Simulation summary

HSE06 predicts that BaZnOTe (P3m1) has a calculated E_g of 2.84 eV.
r2SCAN+U gives rhombohedral NaNiFeF₆ (R3) a ρ_calc of 3.69 g/cm^3 and a decomposition energy (negative if stable) of 25 meV/atom.
HSEsol gives hexagonal ScHS (P6₃/mmc) a magnetization M of 0.00 μ_B/atom.
When MnO (P63mc) is measured, the volume is 13.26 Å³/atom (diffraction). r2SCAN+U predicts that wurtzite manganese(II) oxide has a mean atomic volume of 13.3 Å³/atom.
r2SCAN+rVV10 predicts that monoclinic BiAs₃Te₆ (Cm) has a formation energy from the elements of -0.05 eV/atom.
r2SCAN predicts that rhombohedral YZrO₂N (R3m) has a formation energy from the elements of -3.11 eV/atom.
r2SCAN+U gives orthorhombic CrVO₃ (Pnma) a magnetization M of 1.00 μ_B/atom.
r2SCAN+rVV10 gives RbNdS2 (R-3m) a ρ_calc of 4.19 g/cm^3 and a decomposition energy (negative if stable) of -160 meV/atom.
r2SCAN gives orthorhombic Lu₂AgRuO₆ (Pnnm) a magnetization M of 0.00 μ_B/atom.
HSE06 predicts that LuZnAsO (P4/nmm) has a mean atomic volume of 16.8 Å³/atom.
HSE06 gives trigonal Hf₇Ge₂O₁₈ (P321) a mean atomic volume of 11.6 Å³/atom.
the learned potential PET-MAD, at its own relaxed structure and not DFT's gives CsAg2F7 (Cmc21) a MLIP equilibrium volume V_0 of 16.39 Å³/atom, a formation energy ΔE_f predicted by a machine-learned interatomic potential (MLIP) for its own relaxed structure of -1.539 eV/atom and an energy above hull after MLIP-only relaxation of 87 meV/atom.
r2SCAN predicts that rhombohedral NaF₃ (R-3m) has a formation energy from the elements of -1.46 eV/atom.
r2SCAN gives tetragonal Ba₂SnTcO₆ (P4/mmm) a calculated minimum vertical gap between the valence and conduction bands of 1.22 eV.
r2SCAN gives NaTlS2 (P63/mmc) a mean atomic volume of 22.6 Å³/atom.
PBE predicts that UHf2Mo2 (R-3m) has a mean atomic volume of 19.5 Å³/atom.
r2SCAN predicts that tetragonal LiGdCuI₅ (I-4) has a formation energy from the elements of -1.14 eV/atom.
r2SCAN predicts that trigonal lead metaantimonate (PbSb₂O₆) (P-31m) has a magnetization M of 0.00 μ_B/atom.
r2SCAN+U gives Cr2O3(AsO4) (P1) a formation energy from the elements of -1.69 eV/atom.
PBE gives cubic PrMgZn₂ (Fm-3m) a formation energy from the elements of -0.33 eV/atom.
r2SCAN predicts that orthorhombic HgSiO₃ (Pnma) has a mean atomic volume of 15.3 Å³/atom.
r2SCAN0 gives tetragonal ScInF₆ (I4/m) a magnetization M of 0.00 μ_B/atom.
r2SCAN predicts that CuMnInTe3 (Cc) has a largest local moment of 4.34 μB, a magnetization of 0.00 T and an energy change from FM to the most stable non-FM ordering of -32 meV per magnetic atom.
r2SCAN gives β-Ca₃Al₂N₄ a high-frequency dielectric constant ε_∞ (r2SCAN) of 5.06.
HSE06 gives antifluorite lithium polonide a calculated minimum vertical gap between the valence and conduction bands of 2.69 eV.
a test of r2SCAN's magnetic order (no splitting calculated) predicts that monoclinic Ba₂Mn₂As₂O (C2/m) has an average altermagnetic spin splitting (HSE06) of 0.000 eV.
PBE gives orthorhombic CsBaInSe₃ (Cmcm) a ρ_calc of 4.24 g/cm^3, a decomposition energy (negative if stable) of 38 meV/atom and a cohesive energy (E_coh) of 3.42 eV/atom.
r2SCAN+rVV10 predicts that orthorhombic KMn₄AsTe₃ (Amm2) has a calculated E_g of 1.24 eV.
r2SCAN gives LiGaH4 (C2221) a magnetization M of 0.00 μ_B/atom.
r2SCAN predicts that trigonal ScHfNb₂CN₃ (P3m1) has a mean atomic volume of 11.1 Å³/atom.
DD-RSH-CAM with spin-orbit coupling predicts that Cs2TeO3 (P31m) has a calculated E_g of 6.21 eV.
r2SCAN predicts that orthorhombic AuGaBr₄ (C222₁) has a magnetization M of 0.00 μ_B/atom.